{"formula": "Y2Hf2GeSi", "sg": "P4mm, tetragonal", "xc": "r2SCAN", "remark": "doubtful", "in-plane Drude plasma frequency [eV]": 3.216}
{"formula": "YAlGe", "sg": "P-6m2", "xc": "r2SCAN", "remark": "doubtful", "in-plane Drude plasma frequency [eV]": 2.296, "ρ0λ along c [10⁻¹⁶ Ω m²]": 47.65}
{"formula": "hcp Pd", "xc": "r2SCAN", "remark": "doubtful", "in-plane Drude plasma frequency [eV]": 6.869, "experiment": "Pd (Fm-3m): plasma energy = 5.67 eV (from infrared Drude fit, optical)"}
{"formula": "D1a MoNi4", "xc": "r2SCAN+rVV10", "remark": "doubtful", "in-plane Drude plasma frequency [eV]": 2.948}
{"formula": "WC-type NbN", "xc": "PBEsol", "remark": "doubtful", "in-plane Drude plasma frequency [eV]": 1.819, "experiment": "NbN (Fm-3m): plasma energy = 9.15 eV (film, Drude-Lorentz fit to a published dielectric function)"}
{"formula": "HfRh2Ga", "sg": "I4/mmm", "xc": "PBEsol", "remark": "doubtful", "in-plane Drude plasma frequency [eV]": 1.918}
{"formula": "LaScSe2", "sg": "R3m, rhombohedral", "xc": "r2SCAN", "remark": "doubtful", "in-plane Drude plasma frequency [eV]": 2.345, "Drude plasma frequency for light polarized along c [eV]": 1.675}
{"formula": "BaRhAl2", "sg": "R-3m, rhombohedral", "xc": "PBEsol", "remark": "doubtful", "in-plane Drude plasma frequency [eV]": 5.841, "Drude plasma frequency for light polarized along c [eV]": 2.458}
{"formula": "CuSn2Sb", "sg": "R-3m, rhombohedral", "xc": "r2SCAN", "remark": "doubtful", "in-plane Drude plasma frequency [eV]": 7.504}
{"formula": "ZrZnCu", "sg": "P-6m2", "xc": "PBEsol", "remark": "doubtful", "in-plane Drude plasma frequency [eV]": 3.042}
{"formula": "Y3PdAg2", "sg": "P-3m1, trigonal", "xc": "PBEsol", "remark": "doubtful", "in-plane Drude plasma frequency [eV]": 4.876}
{"formula": "MgHf2C", "sg": "R-3m, rhombohedral", "xc": "PBEsol", "remark": "doubtful", "in-plane Drude plasma frequency [eV]": 3.791}
{"formula": "LaTaAs", "sg": "P4/nmm", "xc": "PBEsol", "in-plane Drude plasma frequency [eV]": 4.178, "Drude plasma frequency for light polarized along c [eV]": 2.347, "direction-averaged ρλ [10⁻¹⁶ Ω m²]": 14.61, "resistivity–mean free path product in the basal plane [10⁻¹⁶ Ω m²]": 11.10, "ρ0λ along c [10⁻¹⁶ Ω m²]": 39.77}
{"formula": "HfRhPtIn", "sg": "I-4m2", "xc": "r2SCAN", "remark": "doubtful", "in-plane Drude plasma frequency [eV]": 1.978, "resistivity–mean free path product in the basal plane [10⁻¹⁶ Ω m²]": 53.41}
{"formula": "Zr3Mo2", "sg": "R-3m, rhombohedral", "case": "on the lattice of Ti3Mo2", "xc": "r2SCAN", "remark": "doubtful", "in-plane Drude plasma frequency [eV]": 5.078}
{"formula": "Ti2InN", "sg": "R-3m, rhombohedral", "xc": "PBEsol", "remark": "doubtful: two programs disagree under PBEsol", "in-plane Drude plasma frequency [eV]": 3.243, "direction-averaged ρλ [10⁻¹⁶ Ω m²]": 15.21, "resistivity–mean free path product in the basal plane [10⁻¹⁶ Ω m²]": 15.43}
{"formula": "TiPdCuAu", "sg": "I-4m2, tetragonal", "xc": "PBEsol", "in-plane Drude plasma frequency [eV]": 4.005, "Drude plasma frequency for light polarized along c [eV]": 2.034, "direction-averaged ρλ [10⁻¹⁶ Ω m²]": 15.75, "resistivity–mean free path product in the basal plane [10⁻¹⁶ Ω m²]": 12.08, "ρ0λ along c [10⁻¹⁶ Ω m²]": 40.20, "VRH Poisson's ratio": 0.369}
{"formula": "Sc2ZnAl3", "sg": "R-3m, rhombohedral", "xc": "PBEsol", "remark": "doubtful", "in-plane Drude plasma frequency [eV]": 4.151}